DFT results

Task: estimate the HSE06+D3 result for Bi3GaTe6 (R3m).
Answer: formation energy -0.23 eV/atom

Task: estimate the r2SCAN+rVV10 result for a (321) slab of Li3YIn4 (Im-3m).
Answer: surface energy 0.90 J/m2

Q: What does r²SCAN give for a (111) slab of Sr2Pt4In3 (Cmce)?
A: The work function is 3.03 eV.

Experimentally, Ba3Lu4O9 (R3) has a band gap of 5.64 eV (powder, diffuse reflectance).
Q: What does r2SCAN0 give for Ba3Lu4O9 (R3)?
A: The calculated band gap is 6.12 eV.